{"compound": "tetragonal YIr2Si2", "space_group": "P4/nmm", "system": "compare: structure", "method": "RPBE", "E_g (RPBE) [eV]": 0.00, "measured": "band gap = 0 eV (a metal, no gap)"}